Simulation summary

Task: estimate the r2SCAN+D3(BJ) result for the calcium yttrium oxide CaY2O4 [Cmcm, orthorhombic].
Answer: static permittivity 25.8

Task: estimate the GGA-PBEsol result for W2V2Ge3Si5 [P4mm].
Answer: bulk modulus 192 GPa

Task: estimate the SevenNet-l3i5 (machine-learned potential) result for intermetallic FePd5 [P-62m, hexagonal].
Answer: volume 14.8 Å³/atom

Task: estimate the r2SCAN+D3(BJ) result for SnPtS3Se [Cm, monoclinic] (+2% strain applied along the [001] axis).
Answer: calculated band gap 0.69 eV

Q: What does MS2 give for LaRu2Ga3 [P6/mmm]?
A: The volume is 17.5 Å³/atom.

Task: estimate the CHGNet 0.3.0 (machine-learned potential) result for WC-type ZrTe (-1.5% strain applied along the [11-20] axis) (remark: doubtful: it relaxed to a cell whose proportions differ from the given one's by over 8%; without LO-TO splitting).
Answer: top optical phonon 153 cm-1

Q: What does PET-OMAD-S (machine-learned potential) give for the rubidium lithium cadmium telluride RbLiCdTe2 [I-4m2, tetragonal]?
A: The bulk modulus is 20 GPa.

Task: estimate the GGA-PBEsol result for CSi7 [Amm2].
Answer: density of states within about 0.2 eV of the Fermi level 0.110 states/eV per atom

Q: What does HISS+SOC give for the tantalum telluride TaTe4 [P4/mcc, tetragonal] (-0.8% strain applied along the [001] axis)?
A: The energy relative to the unstrained cell is 0.578 meV/atom and the uniaxial stress, positive in tension is -0.799 GPa.

Task: estimate the r²SCAN result for the nickel platinum fluoride NiPtF6 [R-3, rhombohedral] ((10-10) in-plane biaxial strain of +0.75%).
Answer: largest spin moment on one atom 1.736 μB, energy relative to the unstrained cell 0.407 meV/atom and mean in-plane stress, positive in tension 0.736 GPa

Task: estimate the GGA-PBEsol result for the magnesium vanadium oxide Mg2V2O7 [C2/m, monoclinic].
Answer: energy of formation -2.63 eV/atom
In the lab, Mg2V2O7 (triclinic, P-1) shows a formation enthalpy of -2835.9 kJ/mol (298 K).

Task: estimate the PET-MAD-S 1.6+D3(BJ) (machine-learned potential) result for Ge3S5Se [Cm, monoclinic].
Answer: energy of formation -0.34 eV/atom

Task: estimate the r²SCAN result for Sr3V2O8 [R-3m].
Answer: highest zone-centre vibration of the computed cell 900.0 cm⁻¹

Task: estimate the LDA result for half-Heusler CuMgBi [F-43m, cubic] (under an applied pressure of 3 GPa).
Answer: density of states within about 0.2 eV of the Fermi level 0.183 states/eV per atom and mean Fermi velocity 8.113 10⁵ m/s

Task: estimate the HSE result for intermetallic Pd4Zn3Al [I4/mmm, tetragonal].
Answer: calculated band gap 0.00 eV

Q: What does HSE06+D3(BJ) give for NaTaOCl4 [C2] (-2.4% biaxial strain in the (100) plane)?
A: The calculated band gap is 4.01 eV.

Task: estimate the GGA-PBEsol result for SrNaN [Cmcm] (remark: without LO-TO splitting).
Answer: top optical phonon 320 cm-1

Q: What does HSE give for MnSnAl [P42/mmc] (on the lattice of MnGaAl) (remark: doubtful)?
A: The lowest optical phonon at the zone centre (negative if imaginary) is -419.1 cm⁻¹.

Task: estimate the PET-OMAD-S (machine-learned potential) result for B2 AlRu [Pm-3m, cubic].
Answer: volume 13.2 Å³/atom
As measured, it has a volume of 13.39 Å³/atom (diffraction).

Q: What does GGA-PBEsol give for ZnHgTi2O6 [R3]?
A: The static permittivity is 30.2.

Task: estimate the r²SCAN result for Rb4ClBr3 [Pm-3m, cubic] (-2.4% strain applied along the [110] axis) (remark: without LO-TO splitting).
Answer: top optical phonon 103 cm-1

Task: estimate the r²SCAN result for the lanthanum cobalt silicide LaCoSi3 [I4mm, tetragonal].
Answer: calculated band gap 0.00 eV

Q: What does HSE give for KPtO6I [P312]?
A: The calculated band gap is 3.89 eV.

Task: estimate the GGA-PBEsol result for AlB3P2As2 [P3m1, trigonal] (remark: without LO-TO splitting).
Answer: top optical phonon 729 cm-1

Q: What does r²SCAN give for CaPd2SiAs [Fmm2, orthorhombic] (remark: doubtful: the k-mesh, or the interpolation on it, may be too coarse)?
A: The lattice constant a is 5.921 Å and the lattice constant b is 5.951 Å.

Q: What does r²SCAN give for Al2RuGa3 [R-3m]?
A: The resistivity times mean free path, ρλ (along c) is 19.74 10⁻¹⁶ Ω m².

Task: estimate the r²SCAN result for intermetallic TiZrMoIr [F-43m, cubic].
Answer: density of states within about 0.2 eV of the Fermi level 0.802 states/eV per atom, mean Fermi velocity 3.780 10⁵ m/s, Drude plasma energy (mean over directions) 5.027 eV and resistivity times mean free path, ρλ (mean over directions) 8.841 10⁻¹⁶ Ω m²

Task: estimate the r²SCAN result for Rb2AsI5 [I4mm, tetragonal] (remark: without LO-TO splitting).
Answer: top optical phonon 232 cm-1

Q: What does B3PW91 give for the scandium yttrium nitride Sc3Y2N5 [I4/mmm, tetragonal]?
A: The calculated band gap is 1.28 eV.

Task: estimate the PET-OMat-S (machine-learned potential) result for MgMnCo4Au2N2 [I4/mmm, tetragonal].
Answer: elastic constant C44 61.29 GPa, Poisson's ratio (Hill average) 0.297, longitudinal speed of sound in a polycrystal 5.114 km/s, transverse speed of sound in a polycrystal 2.747 km/s and elastic Debye temperature 400.0 K

Task: estimate the GGA-PBEsol result for the strontium calcium telluride Sr4CaTe5 [I4/mmm, tetragonal].
Answer: hole mass (harmonic mean over directions) 0.325 m_e, shear modulus (Hill average) 22.37 GPa, Young's modulus (Hill average) 55.74 GPa, elastic constant C11 64.69 GPa and elastic constant C12 33.69 GPa

Task: estimate the LDA result for the potassium sodium lithium selenide KNaLi2Se2 [P4mm, tetragonal].
Answer: mean electron mass 0.25 m_e